Formula	Space group	System	Functional	Remark	Result	lab value
Nb2Pd3Pt3	C222	-	PBEsol	-	mean density of states in a window of roughly ±0.4 eV centred on E<sub>F</sub> 0.529 states/eV per atom; modulus of rigidity (Hill average) 108.2 GPa; Young's modulus (Voigt–Reuss–Hill average) 284.3 GPa; maximum phonon frequency at Γ (simulation cell) 216.3 1/cm; mixing energy relative to NbPd<sub>3</sub> and NbPt<sub>3</sub> in the I4/mmm structure -14.04 meV atom⁻¹; Voigt-Reuss-Hill Poisson ratio ν<sub>VRH</sub> 0.314	-
CoNiZn<sub>2</sub>	P4/mmm	-	OFR2	-	mean density of states in a window of roughly ±0.2 eV centred on E<sub>F</sub> 0.590 states/eV per atom; Fermi-surface average of v<sub>F</sub> 3.162 10⁵ m/s	-
Ta<sub>2</sub>Pd	P4/nmm	applied [001]–[100] shear of +0.75%	EAM (force field)	-	minimum optical phonon frequency ω<sub>min</sub> at the Γ point (imaginary modes negative) 71.91 1/cm	-
Sr<sub>2</sub>CuPdCl<sub>8</sub>	Fmmm	-	LDA+U	not the ground state; doubtful: it includes the strain energy of another functional's geometry	mixing energy relative to SrCuCl<sub>4</sub> and SrPdCl<sub>4</sub> in the I4/mcm structure -0.270 meV atom⁻¹	-
HfTa<sub>2</sub>W<sub>3</sub>	Cmm2	-	PBEsol	-	minimum optical phonon frequency ω<sub>min</sub> at the Γ point (imaginary modes negative) 45.95 1/cm	-
MgCd<sub>2</sub>Hg<sub>2</sub>Se<sub>5</sub>	R3m	-	PBEsol	-	minimum optical phonon frequency ω<sub>min</sub> at the Γ point (imaginary modes negative) 18.10 1/cm	-
ZrSSe	P2<sub>1</sub>/m	-1.5% (100) biaxial strain	r2SCAN+D3(BJ)	-	mean atomic volume 24 Å^3/atom	-
CuAlS<sub>2</sub>	P6<sub>3</sub>/mmc	-	PET-OMat-S (machine-learned potential)	-	mean atomic volume 19 Å^3/atom	CuAlS2 (I-42d): volume 18.38 Å³/atom (diffraction)
Zn<sub>2</sub>Al<sub>3</sub>	R-3m	-	BLYP	-	mean atomic volume 17 Å^3/atom	-
HfTi<sub>2</sub>Zn<sub>3</sub>	P4/mmm	-	vdW-DF3-opt2	-	E<sub>form</sub> -0.2 eV atom⁻¹	-
ScGaO<sub>3</sub>	P6<sub>3</sub>/mmc	-	PBEsol	-	calculated min. direct gap 3.018 eV	-
AgAlS<sub>2</sub>	P3m1	-	HSE12	-	calculated E<sub>gap</sub> 3.2 eV	AgAlS2 (I-42d): band gap 3.13 eV (single crystal, room-temperature gap)
K<sub>3</sub>RbZnAs<sub>2</sub>	R3m	-	SevenNet-0 (machine-learned potential)	-	minimum optical phonon frequency ω<sub>min</sub> at the Γ point (imaginary modes negative) 38.91 1/cm	-
La<sub>3</sub>ZnGa<sub>2</sub>	P4/mmm	-	PBEsol	-	crystallographic density D<sub>x</sub> 6.777 g cm⁻³; average nearest-neighbor distance 3.194 Å; lattice parameter a 3.665 Å; lattice parameter c 11.34 Å; Ga-site bond length averaged over the 14 nearest neighbours 3.425 Å	-
MgO	P4<sub>2</sub>/mnm	-	PBEsol	-	mean atomic volume 12 Å^3/atom	MgO (Fm-3m): volume 9.34 Å³/atom (diffraction)
B<sub>3</sub>P<sub>2</sub>Sb	Imm2	uniaxial strain ε = +3.6% along [100]	PBEsol	-	mean atomic volume 14 Å^3/atom	-
In2AlP2As	P3m1	+1% biaxial strain in the (0001) plane	GFN1-xTB (tight binding)	-	mean atomic volume 25 Å^3/atom	-
InGaAsSb	R3m	-	PBEsol	-	mean atomic volume 29 Å^3/atom	-
CsTlSnCl<sub>5</sub>Br	Imm2	-	LDA	doubtful	harmonic mean of the directional hole effective masses 1.004 m_0	-
LaCN<sub>2</sub>Cl	P2<sub>1</sub>/m	-	r2SCAN+rVV10	-	mean atomic volume 16 Å^3/atom	volume 15.92 Å³/atom (diffraction)
La4CoIr3Ge4	I-42m	-	PET-OMat-S (machine-learned potential)	-	shear sound speed (polycrystalline) 1.954 km s⁻¹; Debye temperature from elastic constants 230.0 K	-
stannite-type Cu<sub>2</sub>ZnGeSe<sub>4</sub>	-	-	SevenNet-l3i5 (machine-learned potential)	-	E<sub>form</sub> -0.4 eV atom⁻¹	-
LaH2Br	R-3m	at 1.5 GPa	LDA	without LO-TO splitting	highest Γ-point phonon frequency 1153 1/cm	-
La2Se3	C2/c	-	PBEsol	-	E<sub>form</sub> -1.9 eV atom⁻¹	La2Se3 (cubic, I-43d): formation enthalpy -933 kJ/mol (298 K)